crystal; space group; functional; remark; result; experimental value
TiO₂; I4₁/amd, #141; AM05; -; volume per atom 24.2 Å3/atom; TiO2 (P42/mnm): volume = 10.39 Å³/atom (diffraction)
Bi₂CuO₆; C2, #5; DFT (LDA); -; magnetization M 0.00 μ_B/atom; -
Ru₈Co; I4/mmm, #139; DFT-r2SCAN; -; heat of formation 0.17 eV/atom; -
V₂Se₃SH₂; R3m, #160; DFT (LDA); doubtful: it includes the strain energy of another functional's geometry; total energy with respect to the Pm-ordered phase -1.610 meV/atom; -